Calculated properties

[PBEsol] Li4SrSe2I2 in P4/mmm: mean electron effective mass = 0.55 electron masses
[GFN1-xTB (tight binding)] W3SnS4Se4 in Pmm2 (remark: doubtful: it relaxed to a cell whose proportions differ from the given one's by over 8%): bulk modulus = 55 GPa
[PBEsol] HfSiO4 in I41/amd, +1.5% shear strain between [110] and [001]: energy relative to the unstrained cell = 0.849 meV/atom, shear stress = 1.683 GPa
[PBE0] cubic PbTiO3 in Pm-3m: calculated smallest direct gap = 3.456 eV
[PBEsol] W2VN3 in P-6, on the lattice of Ta2VN3: mean distance to the nearest neighbour = 2.024 Å, mean distance from the W site to its first shell of neighbours = 2.073 Å
[r²SCAN] SrFe2HfO6 in R3: volume = 12 Å³ per atom
[LDA] Sr2HfTiO6 in Amm2, (001) plane strained biaxially by -0.75%: energy relative to the unstrained cell = 1.652 meV/atom, mean in-plane stress, positive in tension = -2.579 GPa
[LAK] Hf3TiN4 in Pm-3m (remark: doubtful: it includes the strain energy of another functional's geometry): formation energy = -1.8 eV per atom
[GLLB-SC] Ag5PS4Cl2 in Amm2, (010) in-plane biaxial strain of +1.6%, no out-of-plane cell relaxation: mean electron effective mass = 0.25 electron masses
[PET-OMAD-S (machine-learned potential)] MgCu2VO4 in P-6m2, (0001) plane strained biaxially by -1.5%: volume = 11 Å³ per atom
[SCAN] LiPt2Sn in P63/mmc, (0001) plane strained biaxially by +1.5% (remark: doubtful): density of states within about 0.2 eV of the Fermi level = 0.378 states/eV per atom
[PBEsol] Zr2Ta5C7 in C2/m, uniaxial strain ∥ [001]: +0.8%: volume = 11 Å³ per atom
[PBE] BaTiO2S in Pmm2: formation energy = -2.5 eV per atom
[WC] GeZr2TiO8 in I-4: hole mass (harmonic mean over directions) = 1.964 m_e
[r²SCAN] CoPt2Ni in Pmmm, +3% biaxial strain in the (100) plane: calculated band gap = 0.0 eV
[r²SCAN] Cr3P in I-4, (001) in-plane biaxial strain of +1.5%, no out-of-plane cell relaxation (remark: doubtful: the average over energy may be far from the value at the Fermi level itself, and can even change the other way): density of states within about 0.4 eV of the Fermi level = 0.967 states/eV per atom
[PBEsol] BaNCTeCl in P21/m: calculated band gap = 2.6 eV
[PBEsol] Hf3ZrN4 in Pm-3m: formation energy = -1.9 eV per atom
[PBE] B2 TiRu in Pm-3m: volume = 15 Å³ per atom [experiment: volume 14.47 Å³/atom (diffraction)]
[PBEsol] c-Zr3N4 in I-43d: lowest optical phonon at the zone centre (negative if imaginary) = 140.7 cm⁻¹
[PBEsol] CdZn4S5 in I-4m2: formation energy = -0.8 eV per atom
[PBE] Ni2AuSn in Fm-3m: lattice constant a = 6.207 Å, density = 12.03 g/cm³, mean distance to the nearest neighbour = 2.688 Å
[PET-OMat-S (machine-learned potential)] Na2Al2SiSb in P4mm: shear modulus (Hill average) = 13.84 GPa, Young's modulus (Hill average) = 35.74 GPa, elastic constant C11 = 50.38 GPa, elastic constant C12 = 20.72 GPa, elastic constant C13 = 17.05 GPa, elastic constant C33 = 47.05 GPa
[PBE] PbSrHf2O6 in Pmm2, shear strain of +1.5% between the [010] and [100] directions: energy relative to the unstrained cell = 0.808 meV/atom, shear stress = 1.162 GPa